Calculated properties

formula; symmetry; system; functional; remark; result; experiment
TaCu3; No. 123; -; EAM (force field); doubtful; highest zone-center phonon frequency of the computed cell 273.5 cm⁻¹; -
Hf2ZrSnSe8; No. 156; -; PET-OMat-S+D3(BJ) (machine-learned potential); -; mean atomic volume 24.7 Å³/atom; -
In3Ga2Al2Sb7; No. 119; -; r2SCAN; -; electron effective mass 0.04 m₀; -
AuCu2Sn; No. 119; -; r2SCAN; -; mean atomic volume 15.7 Å³/atom; -
AgCu2Sn; No. 119; constrained to the AgCu2Al lattice; OFR2; -; "density of states within about 0.2 eV of the Fermi energy 0.239 states/eV per atom; ⟨v_F⟩ 10.53 10⁵ m/s"; -
HfZrTa2Ge2; I4mm; +1% uniaxial strain along [110]; PBEsol; without LO-TO splitting; highest-frequency Γ mode without LO–TO splitting 242 cm⁻¹; -
FeAl; Pm-3m; -; PBEsol+SOC; -; "density of states within about 0.4 eV of the Fermi energy 1.165 states/eV per atom; highest spin magnetic moment among all atomic sites 0.723 Bohr magnetons; maximum on-site orbital magnetic moment (absolute value) 0.043 Bohr magnetons"; ordered moment 0 μB (for Fe)
Mg2Sn4BiAs3; No. 8; -; PBEsol; doubtful: the cell and its end members may not have kept one structure; alloy formation enthalpy from the Cmc21 parent compounds MgSn2As2 and MgSn2Bi2 21.45 meV per atom; -
Ca2Sn2AsP; No. 99; -; PET-MAD-S 1.6 (machine-learned potential); -; "c44 22.29 GPa; Hill-averaged Poisson ratio 0.237; speed of sound (longitudinal, polycrystalline) 4.373 km s⁻¹; polycrystalline shear wave velocity 2.567 km s⁻¹; Debye temperature from elastic constants 284.7 K"; -
Cd3Pt4Cu; I4/mmm; -; PET-OMAD-S (machine-learned potential); -; formation enthalpy -0.25 eV/atom; -
Nb8CuAg3; No. 107; -; PBEsol; -; bulk modulus 172 GPa; -
Fe2AlSi2; No. 164; -; MACE-MPA-0 (machine-learned potential); -; minimum optical phonon frequency ω_min at the Γ point (imaginary modes negative) 162.1 cm⁻¹; -
Ge2MnSe4; R-3m; at 2 GPa; HSE12s; -; computed bandgap 0.00 eV; -
K2Mg2SbBi; No. 99; -; PBEsol+D3(BJ); -; computed minimum direct band gap 0.846 eV; -
InAlSi2; No. 123; -; HSE06; doubtful: it relaxed to a cell whose proportions differ from the given one's by over 8%; minimum optical phonon frequency ω_min at the Γ point (imaginary modes negative) 44.50 cm⁻¹; -
K2ZnSe2; No. 72; -; r2SCAN; -; mean atomic volume 29.4 Å³/atom; -
SrGaAlTe4; P4/nbm; -; r2SCAN; -; computed bandgap 1.11 eV; -
NaSr2LaSe4; No. 10; -1.5% biaxial strain in (001), no Poisson relaxation; r2SCAN; -; "minimum optical phonon frequency ω_min at the Γ point (imaginary modes negative) 64.62 cm⁻¹; ε_∞ (isotropic average) 5.179; zero-frequency electronic refractive index (directional average) 2.276"; -
TiSnS4; No. 164; +2.25% biaxial strain in (0001), no Poisson relaxation; SOGGA11-X; -; computed bandgap 3.01 eV; -
cubic perovskite SrFeO3; No. 221; -1.5% equibiaxial strain in (110); PBEsol+DMFT; -; "largest paramagnetic-state d-shell local moment at long times 3.669 Bohr magnetons; maximum equal-time d-shell moment 3.841 Bohr magnetons"; -
Sr2SeTe; No. 160; -; AFQMC; -; cohesive energy of the solid 3.872 eV/atom; -
YZrIn4; No. 216; -; PBEsol; -; bulk modulus 81 GPa; -
Hf2Ni2AlSb; No. 122; -; HSE06; -; formation enthalpy -0.74 eV/atom; -
LaZr2N3; No. 139; -; r²SCAN+SOC; -; formation enthalpy -1.61 eV/atom; -